According to a constant relaxation time in r²SCAN, LiSbTe2 (#166) (temperature: 600, doping: 19) has a Seebeck coefficient with 10¹⁹ electrons per cm³ at 600 K from the bands alone of -469 μV/K and a Seebeck coefficient with 10¹⁹ holes per cm³ at 600 K from the bands alone of 462 μV/K. According to r2SCAN, GaMg2CaN3 (#44) has a net magnetic moment of 0.00 μB/atom. At the r²SCAN+rVV10 level, GaSbO3 (R3m) shows a density of 6.40 g/cm³, an energy above competing phases of 98 meV/atom and a cohesive energy of 4.57 eV/atom. According to r2SCAN, KScS2 (R-3m) has a calculated least direct gap of 2.84 eV. At the PBEsol level, ThRh2Si2 (I4/mmm) shows a volume of 16.7 Å³/atom. At the G0W0 with the Wannier-Mott model (from r²SCAN) level, Cs4Te2Se3S (P1) (remark: with the binding by the Wannier-Mott model) shows a calculated optical gap by G0W0 and the Bethe-Salpeter equation of 1.88 eV. As measured, GaSe (P63/mmc) has a volume of 24.24 Å³/atom (diffraction). At the r²SCAN+D4 level, γ-GaSe (R3m) shows a volume of 24.6 Å³/atom. According to DD-r²SCANH, K4S3Cl2 (#36) has an excess of the least direct gap over the band gap by DD-r2SCANH of 0.05 eV. At the derived from HSE06 and from r²SCAN's bands fitted to HSE06's (with spin-orbit coupling) level, Be2CuBS4 (#7) (temperature: 300, bands: hse06, carriers: holes, doping: 19) shows a calculated band gap with spin-orbit coupling of 3.37 eV. According to r2SCAN, TiMoC2 (R-3m) has a mean ε2 of the transitions between bands from 800 to 2500 nm of 38.0, a mean absorption of a small sphere in water from 700 to 1350 nm of 5.7 μm² per μm³ and a mean absorption of a small sphere in water from 400 to 700 nm of 11.9 μm² per μm³. According to r2SCAN, PtGe4S4 (#82) has a net magnetic moment of 0.00 μB/atom. At the r2SCAN level, Ga2NiCa (#63) shows a share of sunlight that a flat surface absorbs of 40 %, a plasmonic quality −ε1/ε2 at 633 nm of 0.37, a reflectance at 633 nm of 55 %, a transmittance of daylight through a film 10 nm thick of 37 %, a contrast of the reflectance between polarisations at 633 nm of 4 points and a mean ε2 of the transitions between bands from 800 to 2500 nm of 30.4. According to HSE06, PbZnKRb (#11) has a calculated least direct gap of 0.81 eV. According to r2SCAN, AlNaSe2 (#43) has an electronic permittivity of 4.50. Experiment gives Ag3SbS3 (R3c) a band gap of 1.84 eV (pyrargyrite, powder, diffuse reflectance spectroscopy). At the HSE06 level, pyrargyrite (silver thioantimonite) shows a calculated band gap of 1.46 eV. At the r2SCAN level, Pt3NdB2 (#191) shows a density of 14.41 g/cm³, an energy above competing phases of 230 meV/atom and a states at Fermi level of 0.52 per eV per atom.